YGaN2 (space group Pna21), (210) surface
functional: r²SCAN
surface energy: 1.39 J/m2

orthorhombic Y5CuAgBi (space group Fmmm, No. 69), neutral vacant Bi site (VBi)
functional: PBEsol
change of the net moment by a vacancy: 0.00 μB

thortveitite-type cadmium pyrovanadate
functional: r²SCAN
volume: 14.1 Å³/atom
measured: Cd2V2O7 (P-1): volume = 12.79 Å³/atom (296 K, diffraction)

rhombohedral barium monotelluride (space group R-3m, No. 166)
functional: r2SCAN+rVV10
bulk modulus: 32 GPa
measured: BaTe (6-coordinated): bulk modulus = 29.4 GPa